DFT results

Crystal & Space group & System & Functional & Remark & Mean atomic volume [A^3/atom] & experiment \\
\hline
ordered PbTi0.5Hf0.5O3 & P4/mmm & - & r2SCAN meta-GGA & - & 13.1 & - \\
ordered Ge0.5Si0.5P & P3m1 & at 0.5 GPa & DFT-LDA & - & 22.1 & - \\
SnSi2 & P6/mmm & - & GFN1-xTB (tight binding) & doubtful: it relaxed to a cell whose proportions differ from the given one's by over 8% & 17.1 & - \\
Ga2AlSb3 & Imm2 & - & PET-MAD-S 1.6+D3(BJ) (machine-learned potential) & - & 28.6 & - \\
MnFe7B4 & Cmm2 & - & GGA-PBEsol & - & 8.6 & - \\
TiSeTe & P-6m2 & - & rev-vdW-DF2 & - & 24.4 & - \\
diantimony trioxide & P-421c & - & r2SCAN meta-GGA & - & 17.2 & Sb2O3 (Fd-3m): volume 17.17 Å³/atom (diffraction) \\
rutile SnO2 & P42/mnm & - & PET-MAD-S 1.6 (machine-learned potential) & - & 12.1 & volume 11.91 Å³/atom (diffraction) \\
Cd2AsCl & R3m & - & PBE+D3(BJ) & - & 29.5 & - \\
TiPt2NiSi4 & Pm & +2% biaxial strain in the (010) plane & PET-OMat-S (machine-learned potential) & - & 14.8 & - \\
CoAuSn2 & P-3m1 & - & GGA-PBEsol & - & 18.9 & - \\
Zr3Nb3C2N4 & P4mm & +1.5% biaxial strain in the (001) plane & GGA-PBE & - & 11.9 & - \\